First-principles data

| compound | symmetry | system | functional | remark | result | measured |
|---|---|---|---|---|---|---|
| Sr4AlSbO8 | C2/m | - | r²SCAN | - | electron effective mass m* 0.50 m_0 | - |
| Pb6SeS5 | C2/m | - | GGA-PBE | doubtful | electron effective mass m* 0.15 m_0 | - |
| Al5Sb4Bi | I-4m2 | - | GGA-PBEsol | - | computed E_g 0.83 eV | - |
| WSTe | - | free-standing 2D crystal | HSE | - | computed minimum vertical band gap 2.055 eV | - |
| ZrCl3 | P63/mcm | -0.75% uniaxial strain along [1-100] | DFT-LDA | - | atomic volume 23.7 Å³ per atom | unstrained ZrCl3 (C2/m): volume 40.84 Å³/atom (diffraction) |
| NaLiS2 | P63/mmc | +0.8% uniaxial strain along [1-100] | RPBE | doubtful: the differences between the cells may be largely numerical noise or rounding | electron effective mass m* 0.44 m_0 | - |
| berthierite (FeSb2S4) | Pnma | -1.2% biaxial strain in the (001) plane | r²SCAN | - | computed minimum vertical band gap 0.917 eV | - |
| PdNi3 | Cmmm | - | DFT-LDA | - | magnetic moment per atom 0.57 μB/atom | Ni0.75Pd0.25 (alloy, Fm-3m): saturation moment per atom 0.59 μB |
| In4SeS3 | P1 | +1.5% (001) biaxial strain | r2SCAN+D3(BJ) | doubtful | electron effective mass m* 0.29 m_0 | - |
| strontium aluminum tantalate (Sr2AlTaO6) | P4/mmm | +0.5% (001) biaxial strain | r²SCAN | - | energy difference ΔE with respect to the unstrained lattice 0.714 meV/atom; average in-plane stress (tensile positive) 2.019 GPa | - |
| Li8TiO6 | P63cm | - | MACE-MPA-0 (machine-learned potential) | - | atomic volume 9.9 Å³ per atom | - |
| rock-salt germanium monosulfide | - | - | LDA+SOC | - | formation energy -0.36 eV atom⁻¹ | GeS (Pnma): formation enthalpy -69 kJ/mol, or -0.358 eV/atom (298 K) |